Within HSE06, GdSF (space group P4/nmm) is found to have a calculated minimum direct band gap of 2.24 eV. When it is measured, the band gap is 2.53 eV (optical absorption edge).